## AlAuTi [P6$_3$/mmc, hexagonal]
a learned potential, on slabs that it relaxed and DFT didn't results
area-weighted surface energy of the Wulff shape (MLIP-relaxed slabs, no DFT relaxation): 1.90 J m-2
relative area of the predominant {hkl} family on the equilibrium crystal shape (ECS), from MLIP-optimized slabs without DFT reoptimization: 46.8 %
Wulff shape flatness (MLIP-relaxed slabs, no DFT relaxation): 1.21
elongation of the Wulff construction from slabs optimized with a machine learning interatomic potential but not with DFT: 1
ECS sphericity from MLFF-relaxed slabs without DFT relaxation: 0.96

## Cd4TeSe3 [Pmm2]
DFT-r2SCAN results
density ρ: 5.57 g/cm3
energy relative to competing phases: 9 meV/atom
cohesive energy E$_c$: 2.47 eV/atom

## Ta6ReAu [Pm-3], (312) surface
r2SCAN+rVV10 results
E$_{surf}$: 3.29 J m-2

## CdLiKO$_2$ [C2/m, monoclinic]
DFT-r2SCAN results
volume per atom: 14.6 A^3/atom

## SnSr$_2$O$_4$ [Cmce, orthorhombic], interstitial S atom (S$_\text{i}$)
r2SCAN, against HSE06's band edges results
donor energy level below the bottom of the conduction band: 2.80 eV
acceptor CTL w.r.t. VBM: 3.51 eV
depth ΔE of the deepest defect level from the closer of E$_c$ and E$_v$: 1.81 eV

## MgCu$_8$Sr$_7$O$_{16}$ [C2/m, monoclinic]
r2SCAN+U results
formation energy per atom: -1.92 eV/atom

## TiHf$_5$N$_6$ [P$\bar{3}$m1, trigonal]
DFT-r2SCAN results
formation energy per atom: -1.82 eV/atom

## Mo$_2$Ti$_3$Si$_3$ [P6$_3$/mcm, hexagonal]
r2SCAN+rVV10 results
shear modulus of elasticity: 91 GPa
tensile modulus: 236 GPa

## PdSbO$_4$ [P2$_1$/c, monoclinic]
DFT-r2SCAN results
formation energy per atom: -1.05 eV/atom

## Ag2HgSiSe4 [Pmn21]
DFT-r2SCAN results
magnetic moment: 0.00 μB per atom

## Ca3CuSi2 [Pnma], (101) surface
r2SCAN+rVV10 results
work function φ: 2.41 eV

## InTeS [P21/c]
r2SCAN+rVV10 results
density ρ: 5.50 g/cm3
energy relative to competing phases: 58 meV/atom
cohesive energy E$_c$: 3.24 eV/atom

## GaTi$_2$Sb$_3$ [P$\bar{4}$m2, tetragonal], (001) facet
DFT-r2SCAN results
work function φ: 4.68 eV

## MoB [I41/amd]
r2SCAN, Reuss's bound at 300 K results
r2SCAN Reuss-averaged bulk modulus at 300 K: 314.0 GPa
expt.: bulk modulus = 311 GPa (powder, angle-dispersive X-ray diffraction in a diamond anvil cell)

## PrPdAl [P-62m]
DFT-r2SCAN results
density ρ: 7.08 g/cm3
energy relative to competing phases: 7 meV/atom
N(E$_F$): 0.59 per eV per atom

## Ba$_5$P$_4$ [Cmce, orthorhombic]
r2SCAN+rVV10 results
magnetic moment: 0.00 μB per atom